| crystal | space group | system | expt. | method | result |
|---|---|---|---|---|---|
| D019 MoIr3 | - | -1.5% biaxial strain in the (0001) plane | unstrained MoIr3 (P63/mmc): volume 14.29 Å³/atom (diffraction) | PBEsol | atomic volume 13.9 Å^3/atom |
| GeSi4C7 | Amm2 | - | - | rev-vdW-DF2 | atomic volume 13.4 Å^3/atom |
| TaCr2Ga | P4/mmm | - | - | PBEsol+DMFT | maximum long-time d-shell magnetic moment in the paramagnetic phase 1.242 μB; largest instantaneous d-shell moment m_inst 2.323 μB; quasiparticle mass renormalization 2.477 |
| AlAsO4 | C2221 | -3% biaxial strain in the (001) plane | - | r²SCAN | electron effective mass m* 0.52 mₑ |